DFT results

Ti$_{3}$Pt$_{3}$GeSi$_{2}$ in Imm2 by BEEF-vdW => V/N 17 Å^3/atom
GaN (gallium(III) nitride) in R3m by GFN1-xTB (tight binding) => V/N 13 Å^3/atom; vs experiment: GaN (P63mc): volume = 11.52 Å³/atom (diffraction)
KAgPo in P4/nmm by PBEsol+D3(BJ)-ATM+SOC => formation energy from the elements -0.4 eV/atom
Pb2Si5C in Cmm2 by WC => DOS within ~0.2 eV of E$_{F}$ 0.302 states/eV per atom
HgZnCdSe$_{3}$ in Cc, -2% axial strain in the [010] direction by Stillinger-Weber (force field) => V/N 26 Å^3/atom
Rh$_{5}$Al in P4/mmm by MS1 => formation energy from the elements -0.3 eV/atom
Cu$_{2}$Ga$_{2}$SO$_{3}$ in Cm, same cell size and shape as Cu$_{2}$In$_{2}$SO$_{3}$ by HSE06 hybrid DFT => calculated band-gap energy 1.6 eV
MnTiF$_{6}$ (manganese(II) hexafluorotitanate) in Fm$\bar{3}$m, +2% [111] uniaxial strain, lateral dimensions fixed by PBEsol+DMFT => long-time d-shell moment in the paramagnet (maximum over sites) 4.911 μB, largest instantaneous d-electron local moment 4.920 μB